Simulation summary

* trigonal GaAl5NAs5 (P3m1): SevenNet-l3i5 (machine-learned potential) lowest optical phonon frequency at Γ (imaginary shown as negative) -235.6 cm-1
* spinel zinc silicate: HSEsol+SOC volume per atom 9.4 Å³ per atom [expt.: Zn2SiO4 (R-3): volume 12.42 Å³/atom (diffraction)]
* monoclinic Sr2Cu2HfSe5 (C2/m): r2SCAN meta-GGA B_0 52 GPa
* hexagonal RhSn (P6_3/mmc): SCAN volume per atom 18.9 Å³ per atom [expt.: RhSn (P213): volume 16.92 Å³/atom (diffraction)]
* tetragonal BeCu2SiS4 (I-42m): DFT (PBEsol) computed energy band gap 1.47 eV
* rhombohedral LiK2BiCl6 (R3): r2SCAN meta-GGA harmonic average of the effective mass of holes over crystal directions 2.096 mₑ
* MgMoN2 (P63/mmc), +1% uniaxial strain along [0001]: r2SCAN meta-GGA volume per atom 9.7 Å³ per atom [expt.: unstrained MgMoN2 (P63/mmc): volume 9.68 Å³/atom (298 K, diffraction)]
* Ba2Ag2S2Se (C2/m): DFT (PBEsol) S-wave velocity of the polycrystalline material 1.898 km s⁻¹, elastic Debye temperature θ_D 210.0 K
* tetragonal FeCoSi2 (P4/mmm): DFT (PBEsol) polycrystalline longitudinal sound velocity 6.984 km s⁻¹, S-wave velocity of the polycrystalline material 3.185 km s⁻¹, elastic Debye temperature θ_D 490.7 K
* Au3Al2 (I4/mmm): r2SCAN meta-GGA computed energy band gap 0.00 eV
* cubic ScZn2 (Fd-3m): DFT (PBEsol) formation energy per atom -0.36 eV atom⁻¹
* tetragonal LaTi2Si2C (P4/mmm): BEEF-vdW computed energy band gap 0.00 eV
* rhombohedral Ta2VCo3 (R-3m): DFT (PBEsol) elastic Debye temperature θ_D 448.9 K
* TiIrRuAl6 (P4mm): DFT-LDA density of states N(E) averaged over approximately E_F ± 0.2 eV 0.527 states/eV per atom
* trigonal BaTiAs2S8 (P-3): HSE06 hybrid DFT mass per unit volume 3.492 g/cm3, mean nearest-neighbour (NN) spacing 2.299 Å, cell length a 6.070 Å, lattice constant c 8.814 Å, As–neighbour distance averaged over the 4 closest atoms 2.180 Å
* monoclinic GaB3Sb2As2 (Cm), uniaxially strained by +2% along [010]: SOGGA (remark: without LO-TO splitting) highest optical phonon frequency at Γ 636 cm-1